Simulation summary

Formula  Symmetry  System  Functional  Remark  Result  expt.
orthorhombic MgY₃Rh₃Zn₂  Amm2, orthorhombic  -  DFT (r2SCAN)  -  computed electronic band gap 0.0 eV  -
Pt7Pb  Fm-3m  -2% biaxial strain in the (110) plane  GFN1-xTB (tight binding)  -  volume per atom 18 Å3/atom  -
tetragonal Mn₂Fe₂PtNi₃  I4mm, tetragonal  -  DFT (r2SCAN)  doubtful: it relaxed to a cell whose proportions differ from the given one's by over 8%  bulk elastic modulus 168 GPa  -
Na2US3  C2/m  -  MACE-MPA-0+D3(BJ) (machine-learned potential)  without LO-TO splitting  highest optical phonon frequency at Γ 273 cm-1  -
trigonal YGeTaO₆  P312, trigonal  (0001) in-plane biaxial strain of -2%  DFT (LDA)  -  me* 0.67 m0  -
Co3N  P6322  -1.5% biaxial strain in the (11-20) plane, other dimensions held  vdW-DF2  -  near-Fermi-level density of states (DOS, window half-width ≈ 0.2 eV) 1.299 states/eV per atom; spin polarization near EF -31.83 %; maximum spin magnetic moment on a single atom 0.598 Bohr magnetons  -
rhombohedral InGaSSe  R3m, rhombohedral  (0001) in-plane biaxial strain of +1.6%  rVV10  -  strain energy per atom 3.518 meV per atom; average in-plane stress (tensile positive) 1.306 GPa  -
tetragonal TaMnPd₆  P4/mmm, tetragonal  -  DFT (PBEsol)  -  volume per atom 15 Å3/atom  -
AgNCO  P21/m  -  GW (G0W0@PBE)  -  computed electronic band gap 4.9 eV  -
rhombohedral MgPb₂ZnTe₄  R3m, rhombohedral  -  hybrid DFT (HSE06)  -  computed electronic band gap 0.6 eV  -
hexagonal Ba₂AuCuAs₂  P-6m2, hexagonal  -  PET-OMat-S (machine-learned potential)  -  frequency of the lowest Γ-point optical mode (negative values denote imaginary frequencies) 56.68 cm-1  -
phenacite-type Ge₃N₄  -  +3.6% shear, axes [1-100] and [11-20]  hybrid DFT (HSE06)  -  average nearest-neighbor distance 1.829 Å; shortest Ge–X distance (X in the first shell) 1.825 Å; first-shell Ge bond distance (max.) 1.848 Å  -
tetragonal SrMg₂Ag₂  I4/mmm, tetragonal  constrained to the SrMg₂Zn₂ lattice  MS-PBEl  -  near-Fermi-level density of states (DOS, window half-width ≈ 0.2 eV) 0.497 states/eV per atom  -
Mn16SnGe  C2/m  +2.4% uniaxial strain along [010]  DFT (r2SCAN)  -  first-shell Ge bond distance (max.) 2.643 Å; mean transverse strain ε_trans -0.787 %  -
COSe  R3m  at 1 GPa  HISS  -  computed minimum direct energy gap 5.638 eV; harmonic mean of the directional hole effective masses 1.932 m0  -
tetragonal VPO₅  P4/nmm, tetragonal  -  HSE06+D3  -  volume per atom 12 Å3/atom  VPO5 (Pnma): volume = 11.87 Å³/atom (diffraction)
tetragonal YLuCr₂O₈  I-4m2, tetragonal  spins antiparallel between neighbouring (001) planes  OFR2  -  near-Fermi-level density of states (DOS, window half-width ≈ 0.4 eV) 0.419 states/eV per atom; maximum spin magnetic moment on a single atom 0.862 Bohr magnetons  -
tetragonal FeNi₉Cu₂  P4/mmm, tetragonal  under uniaxial strain of +2.4% in the [001] direction  DFT (r2SCAN)  -  mean transverse strain ε_trans -0.904 %  -
pyrite-type PtN₂  -  -  r²SCAN+D3(BJ)+SOC  -  computed minimum direct energy gap 2.023 eV  -
orthorhombic MoRh  Cmmm, orthorhombic  -  DFT (PBEsol)  -  E_form -0.1 eV/atom  -
monoclinic Ir₂SnPb₇  Cm, monoclinic  (001) in-plane biaxial strain of +1%  DFT (PBEsol)  -  volume per atom 26 Å3/atom  -
MgScPt4Ge2  Amm2  -  optB88-vdW  -  computed electronic band gap 0.0 eV  -
orthorhombic HfTa₂VO₈  C222, orthorhombic  -  DFT (r2SCAN)  -  near-Fermi-level density of states (DOS, window half-width ≈ 0.4 eV) 0.311 states/eV per atom; spin polarization near EF 84.38 %; maximum spin magnetic moment on a single atom 2.412 Bohr magnetons  -
Ba2ZnMoO6  Fm-3m  -  DFT (LDA)  -  bulk elastic modulus 156 GPa  -